How well do first-principles methods describe orthorhombic TbMnO3?

Bulk modulus
- lab: 188 GPa (orthorhombic, 298 K, Birch-Murnaghan fit, K0' free, high-pressure synchrotron XRD)
- calculated, r²SCAN: 174 GPa
- calculated, r²SCAN+U: 174 GPa

Volume
- lab: 11.49 Å³/atom (diffraction)
- calculated, revTPSS: 11.31 Å³/atom
- calculated, r²SCAN+D4: 11.26 Å³/atom
- calculated, GGA-PBE: 11.6 Å³/atom
- calculated, revPBE+D3: 11.41 Å³/atom
- calculated, rVV10: 11.7 Å³/atom
- calculated, r²SCAN: 11.34 Å³/atom
- calculated, r²SCANh: 11.32 Å³/atom
- calculated, optB88-vdW: 11.43 Å³/atom
- calculated, PBE0: 11.39 Å³/atom
- calculated, AM05: 11.1 Å³/atom
- calculated, GGA-PBEsol: 11.06 Å³/atom
- calculated, DFT-LDA: 10.58 Å³/atom
- calculated, HSE: 11.39 Å³/atom
- calculated, SCAN: 11.25 Å³/atom

Electronic dielectric constant
- lab: 5.4 (orthorhombic perovskite, single crystal, along c, fit to infrared reflectivity)
- lab: 5.73 (orthorhombic distorted perovskite, single crystal, along c, infrared reflectivity)
- lab: 5.07 (orthorhombic distorted perovskite, single crystal, along a, infrared reflectivity)
- lab: 5.37 (orthorhombic distorted perovskite, single crystal, along b, infrared reflectivity)
- calculated, r²SCAN+U with independent particles and r²SCAN+U's gap, on the r²SCAN+U structure: 6.08
- calculated, BLYP: 7.29
- calculated, HSEsol: 4.9
- calculated, GGA-PBEsol: 10.1
- calculated, r²SCAN+U shifted to the HSE06 gap: 5.02
- calculated, GGA-PBE: 7.95
- calculated, HSE: 4.81
- calculated, revPBE: 7.25
- calculated, PBE+U: 6.31
- calculated, B3LYP: 4.87
- calculated, PBE0: 4.76
- calculated, RPBE: 7.06
- calculated, revPBE+D3: 8.44
- calculated, PBE+D3: 8.75